Simulation summary

InGa$_{2}$Al$_{3}$N$_{6}$ (Cm), +3% [100] uniaxial strain, lateral dimensions fixed / GGA-PBEsol / effective mass of electrons: 0.22 m₀
ordered Zr$_{0.75}$Hf$_{0.25}$O$_{2}$ (P4/mmm) / r2SCAN meta-GGA / cell volume per atom: 11 Å³ per atom
Ti2CN (Cmmm), +1.2% shear strain between [001] and [100] / r2SCAN meta-GGA / average DOS within approximately ±0.4 eV of the Fermi level: 0.307 states/eV per atom / strain-induced change in total energy: 0.898 meV per atom / σ$_{shear}$: 2.466 GPa
MnIn$_{2}$O$_{4}$ (Fd$\bar{3}$m), biaxially strained by +1.5% in the (001) plane / r2SCAN meta-GGA / computed lowest direct bandgap: 0.871 eV
Pb2ZrTiO6 (P4/mmm) / GGA-PBE / computed energy gap: 2.2 eV
NaHgSc$_{2}$Te$_{4}$ (P4/mmm) / GGA-PBEsol / formation energy per atom: -0.8 eV atom⁻¹
BaPbHf$_{2}$O$_{6}$ (P4/mmm), [100], [001] shear strain component = +3.6% / GGA-PBEsol / effective mass of electrons: 0.85 m₀
NbMoN2 (P-3m1) / r2SCAN meta-GGA (remark: doubtful: the cell's symmetry or starting geometry may have kept it from a lower structure) / cell volume per atom: 10 Å³ per atom
Mg3ZnO4 (Pm-3m), +2.4% uniaxial strain along [111], other dimensions held / HSE06@PBE / computed lowest direct bandgap: 4.876 eV
L12 PdAu$_{3}$ (Pm$\bar{3}$m), +1.5% [001] uniaxial strain / PBE+SOC / computed energy gap: 0.0 eV
TaNbVN3 (P-6m2), P-6m2 order with 0% unlike pairs / r2SCAN meta-GGA / mass density: 10.02 g/cc / ⟨d$_{NN}$⟩: 2.168 Å / a-axis lattice constant: 2.890 Å / lattice parameter c: 16.82 Å
TiMo$_{4}$Cr$_{3}$N$_{8}$ (P3m1), biaxially strained by -3% in the (0001) plane / MACE-MPA-0 (machine-learned potential) / cell volume per atom: 9 Å³ per atom
cubic PbVO$_{3}$ (Pm$\bar{3}$m), at p = 12 GPa / GGA-PBE / a-axis lattice constant: 3.824 Å / mass density: 9.089 g/cc / ⟨d$_{NN}$⟩: 2.071 Å / mean bond length between the Pb site and its 12 nearest neighbours: 2.704 Å
GaAl2PAs2 (P3m1), +1% uniaxial strain along [0001] / HSE06@PBE / computed lowest direct bandgap: 2.161 eV
cubic Na3SbSe4 (I-43m) / GGA-PBEsol / cell volume per atom: 25 Å³ per atom; vs expt.: volume 26.38 Å³/atom (diffraction)
ScPb$_{2}$TaO$_{6}$ (Pmm2), biaxially strained by +1% in the (001) plane / GGA-PBEsol / strain-induced change in total energy: 1.937 meV per atom / direction-averaged in-plane stress σ$_{ip}$ (positive for tension): 2.478 GPa
ZrC (F$\bar{4}$3m), constrained to the TiC lattice / GGA-PBEsol / ⟨d$_{NN}$⟩: 2.029 Å / mean bond length between the Zr site and its 4 nearest neighbours: 2.029 Å
Sn2Ge3Se5 (C2/m) / MACE-MPA-0 (machine-learned potential) / formation energy per atom: -0.3 eV atom⁻¹
Ni$_{3}$Cd$_{4}$ (C2/m) / GGA-PBE / a-axis lattice constant: 11.78 Å / b: 4.236 Å / lattice parameter c: 5.437 Å / mass density: 8.344 g/cc / ⟨d$_{NN}$⟩: 2.547 Å / interaxial angle β in the conventional cell: 113.3 degrees
In$_{4}$Al$_{2}$P$_{5}$As (Pm) / PET-OMAD-S (machine-learned potential) (remark: without LO-TO splitting) / top zone-centre optical mode: 415 1/cm
CdZn$_{2}$O$_{3}$ (Cm), +1% [010] uniaxial strain / GGA-PBEsol / strain-induced change in total energy: 0.286 meV per atom / uniaxial tensile stress (negative in compression): 0.854 GPa
ordered Sn$_{0.1}$Ge$_{0.9}$ (Imm2), at p = 2 GPa / PBE+D3 / cell volume per atom: 24 Å³ per atom
TiWMoC$_{2}$ (R3m) / r2SCAN meta-GGA / cell volume per atom: 12 Å³ per atom
Ta$_{4}$WVC$_{6}$ (P3m1), biaxially strained by -3.6% in the (0001) plane / GGA-PBE / average DOS within approximately ±0.4 eV of the Fermi level: 0.369 states/eV per atom / strain-induced change in total energy: 54.91 meV per atom / direction-averaged in-plane stress σ$_{ip}$ (positive for tension): -23.65 GPa